At the PBE level, rock-salt InN [Fm-3m] (remark: doubtful) shows a mean distance to the closest neighbouring atom of 2.348 Å and an average of the 6 shortest interatomic distances from the In site of 2.348 Å.

At the PET-OMat-S (machine-learned potential) level, ordered Cd0.625Zn0.375S0.875Se0.125 [P3m1] shows an average volume per atom of 24.3 Å³/atom.

According to MACE-MPA-0 (machine-learned potential), ordered W0.5Mo0.5 [Cmmm] (-1.2% biaxial strain parallel to (001)) has a lowest optical-branch frequency at the BZ center (negative for an imaginary mode) of 156.8 cm⁻¹.

According to HSE06, BaPbSn2O6 [Amm2] (+1% biaxial strain in the (001) plane) has a calculated energy band gap of 2.54 eV.

At the PBE level, a sheet of ordered Hf0.5Zr0.5Se2 (biaxially strained in plane by +1%) shows an ionization energy of 5.68 eV.

According to rev-vdW-DF2, Mg2CdSn5Se8 [Pm] (+2.4% biaxial strain in the (001) plane) has an energy relative to the unstrained structure of 4.003 meV/atom and an average of the two in-plane principal stresses (tension taken as positive) of 0.962 GPa.

According to r2SCAN+SOC, InGaZnO4 [R3m] has a calculated energy band gap of 1.56 eV. In the lab, InGaZnO4 (R-3m) shows a band gap of 3.5 eV (single crystal).

According to rigid-ion Morse (force field), Ba3ZrTi2O9 [Amm2] (-2% uniaxial strain along [100]) (remark: doubtful) has an energy relative to the unstrained structure of 3.957 meV/atom and a stress along the uniaxial loading direction (positive for tension) of -4.835 GPa.

At the r2SCAN+D3(BJ) level, ordered Ga2S1.5Se1.5 [P2/m] shows an average of the 6 shortest interatomic distances from the Ga site of 2.556 Å.

At the PET-MAD-S 1.6 (machine-learned potential) level, 6H-SiC (initial structure: P63mc, variant 1) shows an average volume per atom of 10.4 Å³/atom. In experiments on it, the volume is 10.36 Å³/atom (6-layer polytype, diffraction).

At the PBEsol level, dolomite MgCaC2O6 [R-3] shows a formation energy per atom of -2.23 eV/atom. In the lab, MgCaC2O6 (R-3) shows a formation enthalpy of -2324.5 kJ/mol (dolomite, 298 K).

At the rev-vdW-DF2 level, NiFeSSe [Pmm2] (-2% biaxial strain parallel to (001)) shows a unit-cell edge length a of 3.601 Å, a lattice constant b of 3.614 Å, a cell parameter along the c axis of 5.191 Å, a ρ of 5.545 g/cm^3, a mean distance to the closest neighbouring atom of 2.238 Å and a d_min(Fe–first shell) of 2.201 Å.